{"formula": "ZrMoSe4", "sg": "No. 8", "xc": "v2-sregTM", "calculated band gap [eV]": 0.00}
{"formula": "Nb6GeSb", "sg": "No. 200", "case": "1/1 SL", "xc": "sX-LDA", "calculated band gap [eV]": 0.00}
{"formula": "ZrSe2", "sg": "R3m", "lab value": "ZrSe2 (P-3m1): band gap = 1.18 eV", "xc": "DFT (r2SCAN)", "calculated band gap [eV]": 0.21}
{"formula": "ScCoBC", "sg": "No. 25", "case": "2/2 SL", "xc": "hybrid DFT (HSE06)", "calculated band gap [eV]": 0.00}
{"formula": "HgGeBiSb", "sg": "P-4", "case": "2 + 2 superlattice", "xc": "hybrid DFT (HSE06)", "calculated band gap [eV]": 0.00}
{"formula": "Au3GaTe2Se2", "sg": "Cm", "case": "2 + 2 superlattice", "xc": "hybrid DFT (HSE06)", "calculated band gap [eV]": 0.00}
{"formula": "Bi2Se2ICl", "sg": "P3m1", "case": "1 + 1 superlattice", "xc": "GLLB-SC", "calculated band gap [eV]": 2.08}
{"formula": "In2Ga2PN2Sb", "sg": "C2", "case": "1 + 1 superlattice", "xc": "TPSS", "calculated band gap [eV]": 0.00}
{"formula": "ordered Mg0.5Zn0.5Pd3Cu2", "sg": "No. 164", "case": "1/1 SL", "xc": "hybrid DFT (HSE06)", "calculated band gap [eV]": 0.00}
{"formula": "Hg5ZnSeSTe4", "sg": "P3m1", "case": "1 + 1 superlattice", "xc": "hybrid DFT (HSE06)", "calculated band gap [eV]": 0.00}
{"formula": "LaRhBC", "sg": "P4/nmm", "xc": "TM", "calculated band gap [eV]": 0.00}
{"formula": "ordered Mo0.5W0.5FePt2", "sg": "No. 123", "case": "2/2 SL", "xc": "hybrid DFT (HSE06)", "calculated band gap [eV]": 0.00}